DFT results

Calculations on ordered Cd0.8Zn0.2S (R3m) with r2SCAN+rVV10 yield a shear modulus G of 18 GPa and a Young's modulus of 49 GPa.
With r2SCANh, we obtain for O48SW11Zn12 (C2) a ΔH_f of -2.06 eV/atom.
With an optimally tuned hybrid (PBE-based, with a spin-orbit correction), we obtain for zinc gallium aluminum selenide (ZnGaAlSe4) (I-4) a theoretical E_g^dir − E_g (optimally tuned hybrid) of 0.00 eV.
Experiment gives Pb2PtO4 (Pbam) a volume of 16.30 Å³/atom (diffraction). Calculations on lead platinum oxide (Pb2PtO4) (Pbam) with r2SCAN+rVV10 yield a mean atomic volume of 15.8 Å³/atom.
With r2SCAN+U ΔSCF, scaled to measurement, we obtain for sodium calcium lutetium fluoride (NaCaLuF6) (P3) an estimated lowest 4f→5d absorption energy of Ce³⁺ of 5.07 eV.
With DFT (PBEsol), we obtain for Ca2CrNbO6 (P21/c) a bulk elastic modulus of 182 GPa.
With r2SCAN+rVV10, we obtain for yttrium indium selenide (Y2InSe) (Cmcm) a ΔH_f of -1.35 eV/atom.
With DFT (r2SCAN), we obtain for manganese germanide (Mn13Ge2) (C2/m) a shear modulus G of 54 GPa and a Young's modulus of 133 GPa.
Calculations on an O interstitial defect (O_i) in intermetallic Fe7Co (Im-3m) with DFT (r2SCAN) (remark: with a doubt in its output) yield a binding energy for single-O insertion of 1.15 eV.
When ZrBeSi (P63/mmc) is measured, the density is 4.95 g/cm³ (filled NiAs type, X-ray diffraction). Calculations on zirconium beryllium silicide (ZrBeSi) (P63/mmc) with DFT (PBEsol) yield a mass per unit volume of 4.99 g/cm3, a decomposition energy ΔE_d (compound minus competing phases) of -94 meV per atom and a density of states at the Fermi level of 0.15 per eV per atom.
Calculations on a neutral vanadium vacancy (Vac_V) in vanadium ruthenium germanide (V2RuGe) (Ama2) with DFT (r2SCAN) yield a change in total cell magnetization due to one vacancy of 0.00 μB.
Calculations on bismuth molybdenum oxide (Bi6MoO12) (R-3) (no spin) with DFT (r2SCAN) yield a mass per unit volume of 8.75 g/cm3 and a cohesive energy of 4.29 eV/atom.
With hybrid DFT (HSE06), we obtain for Ca2Ga2GeO7 (P-421m) a theoretical bandgap energy of 4.88 eV.
Calculations on a B interstitial defect (B_i) in nickel silicide (Ni3Si2) (Cmcm) with DFT (r2SCAN) yield a binding energy for single-B insertion of -1.22 eV, a ΔV_rel(B_i) of 7.0 Å3 and a M_tot(host cell + one B atom) − M_tot(host cell) of 0.00 μB.
With r2SCANh, we obtain for AgCu15N32P16 (I-4) a net magnetic moment μ of 0.00 μB per atom.
With DFT (r2SCAN), we obtain for a neutral N vacancy (VN) in B3N6NaSr4 (Im-3m) (remark: unsure) a change in total cell magnetization due to one vacancy of 0.00 μB.
With DFT (r2SCAN), we obtain for lutetium protactinium oxide (LuPa2O6) (Immm) a mean atomic volume of 13.0 Å³/atom.
Calculations on copper molybdenum oxide (Cu2MoO4) (C2/c) with hybrid DFT (HSE06) yield a theoretical direct gap E_g^dir of 2.38 eV and a theoretical band gap with SOC of 2.33 eV.
With DFT (r2SCAN), we obtain for the (010) surface of zinc molybdenum oxide (ZnMo2O4) (Ima2) a γ_surf of 1.34 J m-2.
Calculations on the (101) surface of cesium indium oxide (CsIn3O5) (Pnma) with DFT (r2SCAN) yield an adsorption energy of H2O at a cation site of -1.19 eV, an adsorption energy of NH3 at a cation site of -0.80 eV and a relative energy of adsorption ΔE_ad(H2O) − ΔE_ad(NH3) at a surface metal or metalloid ion of -0.39 eV.
Calculations on the (1-10) surface of Ni5O16P4 (P-1) with DFT (r2SCAN) yield a γ_surf of 0.67 J m-2.
Calculations on Ge5Te6 (R-3m) with DFT (r2SCAN) yield a shear modulus G of 8 GPa and a Young's modulus of 22 GPa.
Calculations on Sb3Se4 (C2/m) with r2SCAN+rVV10 yield a ΔH_f of -0.18 eV/atom.
Calculations on yttrium titanium vanadium oxide (Y8TiV7O32) (I-4) with B3LYP (remark: the magnetic order is undecided) yield a net magnetic moment μ of 0.02 μB per atom.
With DFT (r2SCAN), we obtain for the (011) surface of scandium rhodium silicide (ScRhSi2) (Pnma) a γ_surf of 1.84 J m-2.
With RPBE, we obtain for the (10-11) surface of copper indium phosphide (Cu4InP10) (R3m) (remark: on the CuP3 side of (10−11), next to P) a final-state energy E_FS for H2 dissociation (adjacent fragments, RPBE) of -1.02 eV.
Calculations on ScInF6 (R-3) with DFT (r2SCAN) yield a mass per unit volume of 3.72 g/cm3, a decomposition energy ΔE_d (compound minus competing phases) of 1 meV per atom and a cohesive energy of 4.99 eV/atom.
With r2SCAN with independent particles and G0W0's gap, where absorption reaches 1 per μm, we obtain for orthorhombic calcium titanium trioxide (Pnma) (gap: G0W0, wavelength: 589, thickness: 500) an E(α = 1 μm⁻¹) of 4.29 eV.
With r2SCAN+rVV10, we obtain for Cs2UF7 (P21/c) a mean atomic volume of 20.2 Å³/atom.
With the study of a defect (r2SCAN, along one configuration coordinate), we obtain for substitutional Pd on the Si site (PdSi) in As3Mg2PSi2 (C2) a full width at half height of the defect luminescence band at room temperature of 0.22 eV and a Huang–Rhys parameter S of the defect center of 5.2.
As measured, BiNbO4 (P-1) has a band gap of 3.36 eV (powder, diffuse reflectance). With DFT (r2SCAN), we obtain for triclinic bismuth orthoniobate a theoretical bandgap energy of 3.03 eV.
With DFT (r2SCAN), we obtain for a neutral Cd vacancy (VCd) in cesium cadmium arsenide (CsCd4As3) (P4/mmm) (Cd-rich) a defect formation enthalpy ΔH_f of 1.29 eV.